Calculations on Sn4CuAgNi2 [P2/m, no. 10] with DFT-PBEsol yield a V/N of 18.4 Å3/atom.

Calculations on NbZrC2 [P4/mmm, no. 123] with PET-OMAD-S (machine-learned potential) yield a V/N of 11.8 Å3/atom.

Calculations on GeSi2C3 [Imm2, no. 44] with PET-OMAD-S (machine-learned potential) yield a V/N of 11.1 Å3/atom.

With DFT (LDA), we obtain for Ga2PSb [R3m] (at 8 GPa) a V/N of 21.7 Å3/atom.

Calculations on Zn4MgO5 [I-4m2, no. 119] (external pressure of 2.5 GPa) with DFT-r2SCAN yield a V/N of 11.7 Å3/atom.

Calculations on WTaS3Te [P3m1, no. 156] with rev-vdW-DF2 yield a V/N of 20.2 Å3/atom.

Calculations on As2SeTe2 [R3m, no. 160] with PBE+D3(BJ) yield a V/N of 25.2 Å3/atom.

In experiments on SrO (Fm-3m), the volume is 14.99 Å³/atom (diffraction). With DFT-PBE, we obtain for NaCl-type strontium monoxide a V/N of 17.4 Å3/atom.